DFT results

Calculations on gold indium gallium telluride (Au2InGaTe4) in I-4 (at 8 GPa) with HSEsol yield a calculated direct gap Eg,dir of 0.645 eV.

With PET-OMat-S (machine-learned potential), we obtain for TiNiCuZn intermetallic in F-43m a wavenumber of the lowest-lying optical phonon at the Brillouin zone centre (negative if imaginary) of 125.9 1/cm.

Calculations on indium gallium selenide (InGaSe2) in R3m with HSE06 yield a calculated band-gap energy of 0.00 eV.

Calculations on AuSbO4 in I-4 with HSE06 (remark: doubtful: two programs disagree under PBEsol) yield a crystallographic density Dx of 6.772 g/cc and an a of 6.247 Å.

Experiment gives In0.25Ga0.75N (alloy, wurtzite, P63mc) a band gap of 2.71 eV (film, spectroscopic ellipsometry). Calculations on indium gallium nitride (InGa3N4) in Amm2 (+2% biaxial strain in the (001) plane, other dimensions held) with HSE06 yield a calculated band-gap energy of 1.76 eV.

Calculations on As2OSeS in P1 (-1.6% biaxial strain in the (010) plane) with HSE06+D3(BJ) yield a wavenumber of the lowest-lying optical phonon at the Brillouin zone centre (negative if imaginary) of 55.16 1/cm.

Calculations on ScCo2In intermetallic in Fm-3m with r2SCAN yield a cell volume per atom of 14.6 Å3/atom.

Calculations on TaRu3 intermetallic in Pm-3m with r2SCAN yield a cell volume per atom of 14.5 Å3/atom.

With PBEsol, we obtain for K5AuO2S in P4/mmm a modulus of rigidity (Hill average) of 12.55 GPa, a Young's modulus E in the Hill approximation of 32.69 GPa, a C11 of 51.35 GPa, a C12 of 7.57 GPa and a C13 of 14.80 GPa.

With PBEsol, we obtain for Pb3Si4Ge7 in R3m a C33 of 109.4 GPa, a C44 of 26.52 GPa, a ν (Hill average) of 0.280, a speed of sound (longitudinal, polycrystalline) of 4.045 km/s, a S-wave velocity of the polycrystalline material of 2.235 km/s and an elastic Debye temperature θD of 252.5 K.

Calculations on BiGaO2S in P4mm with PBEsol yield a cell volume per atom of 16.0 Å3/atom.

With PET-OMat-S (machine-learned potential), we obtain for Ta5Ni intermetallic in P-1 a cell volume per atom of 17.1 Å3/atom.

With WC, we obtain for Na2YScSe2S2 in P2/m (remark: doubtful: it includes the strain energy of another functional's geometry) an excess enthalpy over a mechanical mixture of P2/m Na2YScSe4 and P2/m Na2YScS4 of 4.411 meV per atom.

Calculations on barium aluminum hydride (BaAl2H2) in P-3m1 with r2SCAN yield an electronic DOS in a window of about ±0.2 eV centered on the Fermi energy of 0.055 states/eV per atom.

Calculations on molybdenum aluminum silicide (MoAlSi) in P3_212 with N12 yield a cell volume per atom of 14.1 Å3/atom.

Experiment gives unstrained HgS (red HgS, P3121) a band gap of 2.1 eV. Calculations on alpha-HgS (-1.5% biaxial strain in the (10-10) plane) with mTASK yield a calculated band-gap energy of 2.31 eV.